Calculated properties

PrAlH6 (R-3m, no. 166) / HSE06 / maximum site-projected spin moment: 1.894 μB
CsInVCl6 (P312, no. 149), AFM ↑↑↓↓ / HLE16 / maximum site-projected spin moment: 2.881 μB
VTi4S6Se4 (P3m1, no. 156), cell parameters taken from VSn4S6Se4 / HISS / maximum site-projected spin moment: 1.978 μB
KGdTe2 (R-3m), +0.5% uniaxial strain along [1-100] / HSE06 / maximum site-projected spin moment: 6.884 μB
RbCoO6Cl (P312, no. 149) / r2SCAN / maximum site-projected spin moment: 0.585 μB
Mn2SnSe4 (I-42m, no. 121), cell parameters taken from Mn2GeSe4 / MVS / maximum site-projected spin moment: 4.221 μB
UCoGa5 (P4/mmm, no. 123) / r2SCAN / maximum site-projected spin moment: 2.270 μB
Sc3FeO6 (R-3, no. 148) / HLE17 (remark: not the ground state) / maximum site-projected spin moment: 4.039 μB
Ca2CuF8 (C2/m, no. 12), +3% equibiaxial strain in (010), other strain components zero / PBEsol / maximum site-projected spin moment: 0.495 μB / E(ε) − E(0): 10.36 meV atom⁻¹ / mean biaxial stress (tension positive): 4.693 GPa
beta-Pu2O3, under uniaxial strain of +1.2% in the [11-20] direction / HSE06 / maximum site-projected spin moment: 4.278 μB [experimental value: unstrained Pu2O3 (P-3m1): ordered moment = 0.6 μB (powder, for Pu, neutron diffraction below the Neel temperature of 19 K)]
RuIr2Co2 (P-3m1, no. 164), ferromagnetic alignment / PBEsol / maximum site-projected spin moment: 1.620 μB / average DOS within approximately ±0.4 eV of the Fermi level: 1.006 states/eV per atom / spin polarisation near the Fermi level: -15.49 %
CrAs2 (Pnnm), spins parallel / TM / maximum site-projected spin moment: 1.986 μB
C14H10Cl4FeO2S7 (P-1, no. 2) / vdW-DF-cx / maximum site-projected spin moment: 3.793 μB
MnTcF6 (Fm-3m), spins alternating (001) planes / HSE06 / maximum site-projected spin moment: 4.631 μB
CrRuP (Pnma, no. 62) / LDA (VWN) / maximum site-projected spin moment: 2.487 μB
CaInNiO4 (P2_12_12_1, no. 19) / r2SCAN / maximum site-projected spin moment: 1.900 μB
Ag2Cr2SnS6 (C2/c, no. 15) / PBEsol / maximum site-projected spin moment: 2.800 μB / total energy minus that of the C2/m configuration in which 67% of pairs are unlike: -1.505 meV atom⁻¹
SrMnIn3 (Pm-3m), -1% uniaxial strain along [001] / r2SCAN / maximum site-projected spin moment: 3.147 μB / E(ε) − E(0): 1.146 meV atom⁻¹ / uniaxial tensile stress (negative in compression): -1.325 GPa
Sr2UCu2S5 (C2/m), +4.5% shear strain between [001] and [010] / r2SCAN / maximum site-projected spin moment: 2.121 μB / E(ε) − E(0): 3.889 meV atom⁻¹ / shear stress: 1.234 GPa
MnBeSeTe (P3m1, no. 156) / r2SCAN / maximum site-projected spin moment: 4.427 μB
Cr3NbHf2N6 (P3m1) / HSEsol / maximum site-projected spin moment: 2.697 μB
CdVF6 (Fm-3m, no. 225), FM state / WC / maximum site-projected spin moment: 0.947 μB
NbTiMoSe6 (P3m1, no. 156) / HSE06 (remark: doubtful) / maximum site-projected spin moment: 0.715 μB
YMn3Al3GaO12 (R-3, no. 148), ferromagnetic alignment / PBEsol+SOC / maximum site-projected spin moment: 3.640 μB / largest magnitude of the atomic orbital moment μ_L: 0.010 μB